First-principles data

Q: What does r2SCAN+D4 give for BeAlSiO4(OH) in P21/c?
A: The average volume per atom is 8.6 A^3/atom.
In experiments on it, the volume is 8.67 Å³/atom (diffraction).

Q: What does BLYP give for LiYbW2O8 in P2/c?
A: The E_form is -2.56 eV per atom.

Q: What does HSE06+D3 give for rock salt AgCl in Fm-3m?
A: The bulk modulus B is 51 GPa.
Measurements on it find a bulk modulus of 43.4 GPa (295 K, derived from single-crystal elastic constants).

Q: What does B3LYP give for A15-type V3Ge?
A: The cell length a is 4.791 Å.
Experiment gives it a = 4.769 Å (beta-W type (A15), X-ray diffraction).

Task: estimate the r2SCAN result for zinc-blende AlAs in F-43m.
Answer: average volume per atom 22.9 A^3/atom
When it is measured, the volume is 22.67 Å³/atom (diffraction).

Q: What does r2SCAN+rVV10, corrected for spin-orbit coupling give for half-Heusler HfPdSn in F-43m?
A: The E_form is -0.78 eV per atom.

Task: estimate the vdW-DF3-opt2 result for orthorhombic CaZrO3.
Answer: E_form -3.55 eV per atom
Measurements on it find a formation enthalpy of -1776 kJ/mol, or -3.682 eV/atom (powder, 298.15 K, hydrofluoric acid solution calorimetry).

Q: What does HSE06 give for TlAsSe2 in P21/c (r2SCAN+rVV10 optimized structure) (remark: it relaxed far from the starting structure)?
A: The calculated Eg is 1.47 eV.

Task: estimate the r2SCANh result for ZrGeO4 in I41/a.
Answer: average volume per atom 10.4 A^3/atom
In experiments on it, the volume is 10.41 Å³/atom (diffraction).

Q: What does OFR2 give for orthorhombic ZnAs?
A: The cell length a is 5.640 Å, the cell parameter along the b axis is 7.180 Å and the unit-cell edge length c is 7.507 Å.
Measurements on it find a = 5.673, b = 7.275, c = 7.557 Å (300 K, diffraction, on the paper's own axes).

Task: estimate the revPBE+D3 result for Ag2In2GeSe6 in Cc.
Answer: E_form -0.30 eV per atom

Task: estimate the HSEsol result for Sm2Mn3Sb4S12 in C2/m.
Answer: E_form -1.05 eV per atom

Q: What does HSE06 give for Pb3O4 in P42/mbc?
A: The calculated Eg^dir is 2.27 eV.

Q: What does vdW-DF2 give for SrIn2As2 in P63/mmc?
A: The C33 is 65.3 GPa, the C44 is 21.7 GPa and the C66 is 25.4 GPa.

Task: estimate the PBE result for perovskite KZnF3 in Pm-3m.
Answer: static dielectric constant 10.6
As measured, it has a static permittivity of 8.6 (single crystal, infrared reflectivity at room temperature).

Task: estimate the r2SCAN+D4 result for LiV3O8 in P21/m (remark: without LO-TO splitting).
Answer: top zone-centre optical mode 1067 cm⁻¹

Q: What does HSEsol give for L10 NbIr?
A: The E_form is -0.65 eV per atom.

Q: What does RPBE give for DyFeO3 orthoferrite?
A: The optical dielectric constant is 9.92.

Q: What does r2SCAN give for hexagonal Laves phase LaOs2?
A: The cell length a is 5.336 Å and the unit-cell edge length c is 9.321 Å.
As measured, LaOs2 (P63/mmc) has a = 5.419, c = 9.083 Å (MgZn2 type (C14)).

Q: What does MS2 give for AlB2-type CrB2?
A: The cell length a is 2.948 Å and the unit-cell edge length c is 3.079 Å.
As measured, it has a = 2.969, c = 3.066 Å (θ, AlB2 type).

Q: What does r2SCAN give for alpha-CaF2?
A: The average volume per atom is 13.4 A^3/atom.
In experiments on CaF2 (Fm-3m), the volume is 13.59 Å³/atom (298 K, diffraction).

Q: What does B3LYP give for gamma'-MoC in P63/mmc?
A: The average volume per atom is 10.6 A^3/atom.

Q: What does optB86b-vdW give for BiVO2(SeO3)2 in P21/c?
A: The average volume per atom is 13.8 A^3/atom.
Measurements on BiVO2(SeO3)2 (P21/c) find a volume of 13.71 Å³/atom (293 K, diffraction).

Task: estimate the RPA result for B2 ScRu in Pm-3m (on the r2SCAN structure).
Answer: cohesive energy per atom 5.79 eV per atom